Computed values

[hybrid DFT (HSE06)] NaSrScF6 in P312 (remark: doubtful: two programs disagree under PBEsol): computed Eg = 9.3 eV
[PBEsol+DMFT] MgZrRu4 in F-43m, lattice parameters set to MgZrCo4 values: computed Eg = 0.0 eV
[HSE03] iron chromium sulfide in C2/m, at a pressure of 6 GPa: atomic volume = 13 A^3/atom; vs expt.: FeCr2S4 (Fd-3m) at ambient pressure: volume 17.83 Å³/atom (diffraction)
[hybrid DFT (HSE06)] Na3ClBr2 in P-3m1: computed Eg = 5.4 eV
[DFT-PBEsol] Ti6PtSn in Pm-3: lowest zone-centre optic mode frequency (negative when imaginary) = 108.4 1/cm, electron-phonon coupling strength λ = 0.642, electronic mean free path at T = 300 K = 2.156 nm
[hybrid DFT (HSE06)] SrSn4Se5 in Immm, -2% [010] uniaxial strain: computed direct band gap = 0.449 eV
[DFT-PBEsol] Ti2Rh2SbAs in P-4m2: elastic tensor component C13 = 131.2 GPa, elastic tensor component C33 = 229.8 GPa, elastic tensor component C44 = 68.91 GPa, Hill-averaged Poisson ratio = 0.336, vL (polycrystal) = 5.572 km/s, vt (polycrystal) = 2.770 km/s
[HISS] YNi4Ge in Cmmm: lowest zone-centre optic mode frequency (negative when imaginary) = 97.24 1/cm
[BEEF-vdW] HfSn2GeO8 in Imm2: atomic volume = 12 A^3/atom
[SCAN] Si3C in P3m1, at a pressure of 10 GPa: computed Eg = 0.0 eV
[LDA (VWN)] Pd2Pt2Al in C2/m: N(E) within ~0.2 eV of EF = 0.807 states/eV per atom
[SevenNet-0 (machine-learned potential)] Lu2S2O6ClF in Pm: atomic volume = 18 A^3/atom
[WC] Pb4CaTe5 in I4/mmm (remark: doubtful): hole conductivity effective mass (directional harmonic mean) = 0.186 m_e
[MACE-MPA-0+D3(BJ) (machine-learned potential)] Al3BP4 in Amm2: atomic volume = 18 A^3/atom
[BEEF-vdW] Ti3SSe3Te2 in P3m1: E_f = -1.0 eV per atom
[DFT (r2SCAN)] MgCdSe2 in I4_1/amd: atomic volume = 22 A^3/atom
[OFR2] Ta2VN3 in P-62c: N(E) within ~0.4 eV of EF = 0.271 states/eV per atom
[PET-OMAD-S (machine-learned potential)] Sc6SnSi2Te3 in C2/m: E_f = -1.0 eV per atom
[hybrid DFT (HSE06)] HfTiMoCu in F-43m (remark: without LO-TO splitting): maximum zone-center phonon frequency (no LO-TO splitting) = 237 1/cm
[PET-MAD-S 1.6 (machine-learned potential)] Ag3C3N3TeS2 in Cm: bulk modulus K = 24 GPa
[DFT (r2SCAN)] Ba4Y3BiO10 in P1: lowest zone-centre optic mode frequency (negative when imaginary) = 37.44 1/cm, relative permittivity εr (electronic contribution, averaged over directions) = 3.651, zero-frequency electronic refractive index (directional average) = 1.911
[DFT (r2SCAN)] LaTa2Ir2 in I4/mmm: a-axis length = 4.461 angstrom, c-axis length = 10.69 angstrom, crystallographic density Dx = 13.83 g/cc, average nearest-neighbor distance ⟨dNN⟩ = 2.754 angstrom
[DFT (LDA)] Ti2CuZn in I4/mmm: computed Eg = 0.0 eV
[MACE-MPA-0 (machine-learned potential)] KCl2 in I4/mmm: E_f = -1.4 eV per atom
[hybrid DFT (HSE06)] Ba2Rh in P-3m1: Debye temperature (elastic) = 88.15 K
[DFT-PBEsol] scandium aluminate in R3c: E_f = -3.4 eV per atom
[rigid-ion Morse (force field)] Sr2ZrSnO6 in C2/m: bulk modulus K = 156 GPa
[LAK] Mg3Hg3Se5Te in P3m1 (remark: doubtful: it includes the strain energy of another functional's geometry): E_f = -0.7 eV per atom
[DFT (r2SCAN)] ZnBiS2Cl in C2/m: E_f = -0.8 eV per atom
[PET-OMAD-S (machine-learned potential)] Al3Ga2Sb2As3 in Cm, under biaxial strain of -1% in the (001) plane: atomic volume = 25 A^3/atom
[N12-SX] scheelite-type LuVO4 in I41/a: computed Eg = 4.0 eV; vs expt.: LuVO4 (I41/amd): band gap 3.79 eV (normal-incidence reflectance maximum)
[evGW0@PBEsol] Cs2ZnTiTe4 in I-42m: computed Eg = 3.1 eV